Simulation summary

Formula & Space group & Theory & Remark & Result & expt. \\
\hline
SrCa3Pd & Pm-3m & DFT-r2SCAN & - & L* (CIELAB colour) 85; a* coordinate in CIELAB color space -5; yellowness (b*) 7; chroma C* 9 & - \\
ZrRhSi3 & Cmmm & DFT-r2SCAN & - & mean atoms-in-molecules (AIM) basin volume for Zr 14.6 Å³; mean atoms-in-molecules (AIM) basin volume for Rh 21.5 Å³; mean atoms-in-molecules (AIM) basin volume for Si 15.1 Å³ & - \\
monoclinic Co$_{3}$Ni$_{2}$Ir$_{3}$ & #12 & DFT-r2SCAN & - & ħω_p 5.39 eV; Fermi-surface rms average of v$_{F}$ 3.49 ×10⁵ m/s; ρλ 7.00 ×10⁻¹⁶ Ω m²; lowest plasma frequency ω$_{p}$ 4.16 eV; largest intraband plasma frequency 6.42 eV; best-axis ρλ 5.12 ×10⁻¹⁶ Ω m² & - \\
rhombohedral Sc$_{3}$In$_{3}$TiSe$_{8}$ & #166 & r2SCAN+rVV10 & - & imaginary part of the interband dielectric function at 0.5 eV 1.5; imaginary part of the interband dielectric function at 0.75 eV 2.0; imaginary part of the interband dielectric function at 1 eV 4.1; imaginary part of the interband dielectric function at 1.25 eV 7.2; imaginary part of the interband dielectric function at 1.5 eV 8.2; imaginary part of the interband dielectric function at 2 eV 5.6 & - \\
monoclinic Cu$_{2}$NiO$_{2}$ & #15 & r2SCAN+U & - & computed smallest direct gap 0.97 eV & - \\
Li2SrTa2O7 & Cmcm & DFT-r2SCAN & - & r2SCAN gap without SOC 2.87 eV & optical gap 3.9 eV (roughly, at an unstated temperature, by diffuse reflectance, on a powder) \\
BaPb3Ti4O12 & Pmm2 & DFT-r2SCAN & - & m$_{e}$* along a 0.61 m0; m$_{e}$*[010] 0.64 m0 & - \\
monoclinic Ca$_{8}$Ag$_{2}$Ga & #8 & DFT-r2SCAN & - & distance between the nearest calcium and silver atoms 3.03 Å; distance between the nearest calcium and gallium atoms 3.14 Å & - \\
rhombohedral Zr$_{2}$BCl$_{2}$ & #166 & r2SCAN+rVV10 & - & imaginary part of the interband dielectric function at 0.5 eV 0.00; imaginary part of the interband dielectric function at 0.75 eV 0.01; imaginary part of the interband dielectric function at 1 eV 0.31; imaginary part of the interband dielectric function at 1.25 eV 2.0; imaginary part of the interband dielectric function at 1.5 eV 4.1; imaginary part of the interband dielectric function at 2 eV 4.5 & - \\
monoclinic LiAgCoCl$_{6}$ & #15 & r2SCAN+U & - & principal EFG component V$_{zz}$ at the Co site 8.49 ×10²¹ V/m²; asymmetry parameter η of the Co EFG tensor 0.28; abs(C$_{Q}$) for Co 86.2 MHz; highest-frequency Co NQR line 18.3 MHz & - \\
rhombohedral FrAmS$_{2}$ & #166 & r2SCAN+rVV10 & - & net magnetization 0.57 T; spin polarization of the density of states at the Fermi level 100 % & - \\
tetragonal LaIrGaN & #129 & DFT-r2SCAN & - & electronic DOS at the Fermi energy 0.34 per eV per atom & - \\
monoclinic PbCdOCl$_{2}$ & #14 & DFT-r2SCAN & - & electron occupation of the 2p subshell per oxygen atom 5.1; centre of gravity of the occupied O 2p states with respect to the top of the valence band -1.65 eV; electron occupation of the 3p subshell per chlorine atom 5.6; centre of gravity of the occupied Cl 3p states with respect to the top of the valence band -1.88 eV & - \\
monoclinic C$_{18}$H$_{18}$O & #4 & r2SCAN+rVV10 & - & electron effective mass for density of states calculations 10 m0; N$_{c}$ at room temperature 8.3e+20 cm^-3; gap to the next-higher conduction band 0.00 eV; effective mass of holes 21 m0; m*$_{DOS}$,h 9.5 m0; effective valence band density of states (300 K) 7.4e+20 cm^-3 & - \\
Sr3CdTa2O9 & C2 & r2SCAN shifted to the HSE06 gap & - & RI (long-wavelength limit) 2.00; ε$_{∞}$ 3.98; refractive index at a wavelength of 589 nm 2.03; birefringence in the long-wavelength limit 0.020; birefringence at a wavelength of 589 nm 0.020; Abbe number (ν$_{d}$) 36 & - \\
cubic Sc$_{2}$CoIr & #225 & DFT-r2SCAN & - & cell volume per atom 16.1 Å3/atom & - \\
monoclinic Li$_{2}$CrVS$_{4}$ & #12 & DFT-r2SCAN & - & distance between the nearest chromium and sulfur atoms 2.42 Å; distance between the nearest vanadium and sulfur atoms 2.43 Å; distance between the nearest lithium and sulfur atoms 2.58 Å & - \\
orthorhombic Ba$_{3}$ZnGa$_{2}$ & #65 & DFT-r2SCAN & metallic, and in good metals electrons carry most of the heat & ratio of bulk to shear moduli (K/G) 1.58; longitudinal wave velocity 3.03 km/s; transverse sound velocity 1.78 km/s; average sound velocity 1.97 km/s; θ$_{Debye}$ 181 K; minimum lattice contribution to the thermal conductivity 0.35 W/m-K & - \\
orthorhombic CrFe & #67 & DFT-r2SCAN & - & 3d-projected local density of states at the Fermi level per eV per chromium atom 0.73; 3d-projected local density of states at the Fermi level per eV per iron atom 0.43 & - \\
VZn & Cmme & DFT-r2SCAN & - & abs(C$_{Q}$) for Zn 7.43 MHz; highest-frequency Zn NQR line 2.08 MHz & - \\
orthorhombic ScZrCu$_{10}$ & #47 & DFT-r2SCAN & - & ratio of absorption cross-section to particle volume for a small sphere suspended in water at wavelengths of 400 to 700 nm 20 μm²/μm³; ratio of absorption cross-section to particle volume for a small sphere suspended in water at wavelengths of 700 to 1350 nm 4.3 μm²/μm³ & - \\
tetragonal SrPd$_{2}$SnSb & #129 & DFT-r2SCAN & - & reflectivity at 450 nm 23 %; reflectivity at 550 nm 63 %; reflectivity at 633 nm 67 %; reflectivity at 650 nm 67 % & - \\
monoclinic ordered Ba$_{0.75}$Sr$_{1.25}$CuCoO$_{6}$ & #8 & r2SCAN+U & - & electronic DOS at the Fermi energy 0.40 per eV per atom & - \\
tetragonal Y$_{2}$Ir$_{4}$GaSi$_{3}$ & #115 & DFT-r2SCAN & - & shear elastic modulus 58.1 GPa; elastic modulus (E) 158 GPa; Poisson's ratio (μ) 0.36; density 10.9 g cm⁻³; K 187 GPa; universal anisotropy index A^U 0.20 & - \\
Sc3IrIn2Al3 & P-62m & DFT-r2SCAN & metallic, and in good metals electrons carry most of the heat & Wiedemann–Franz estimate of κ$_{e}$ at room temperature 31 W/m-K; ratio of bulk to shear moduli (K/G) 1.56; longitudinal wave velocity 5.35 km/s; transverse sound velocity 3.14 km/s; average sound velocity 3.49 km/s; θ$_{Debye}$ 386 K; minimum lattice contribution to the thermal conductivity 0.89 W/m-K & - \\
YNiRh2 & R-3m & DFT-r2SCAN & - & ratio of absorption cross-section to particle volume for a small sphere suspended in water at wavelengths of 400 to 700 nm 13 μm²/μm³; ratio of absorption cross-section to particle volume for a small sphere suspended in water at wavelengths of 700 to 1350 nm 3.1 μm²/μm³ & - \\
monoclinic LaCe$_{5}$N$_{6}$ & #12 & DFT-r2SCAN & - & bulk modulus 122 GPa & - \\
FeSn3 & I41/acd & DFT-r2SCAN & - & net spin moment 0.56 Bohr magnetons per atom & - \\
cubic ZrRh$_{2}$Zn & #225 & DFT-r2SCAN & - & 4d-projected local density of states at the Fermi level per eV per zirconium atom 0.27; 4d-projected local density of states at the Fermi level per eV per rhodium atom 0.13; 3d-projected local density of states at the Fermi level per eV per zinc atom 0.003 & - \\
triclinic C$_{14}$H$_{32}$N$_{2}$O$_{8}$P$_{2}$ & #2 & r2SCAN+rVV10 & - & cell volume per atom 8.7 Å3/atom & - \\
orthorhombic Cs$_{2}$RbSrF$_{5}$ & #71 & DFT-r2SCAN & - & r2SCAN gap without SOC 5.97 eV & - \\
cubic zinc hexafluorostannate (ZnSnF$_{6}$) & #225 & DFT-r2SCAN & - & electron occupation of the 2p subshell per fluorine atom 5.7; centre of gravity of the occupied F 2p states with respect to the top of the valence band -2.09 eV & - \\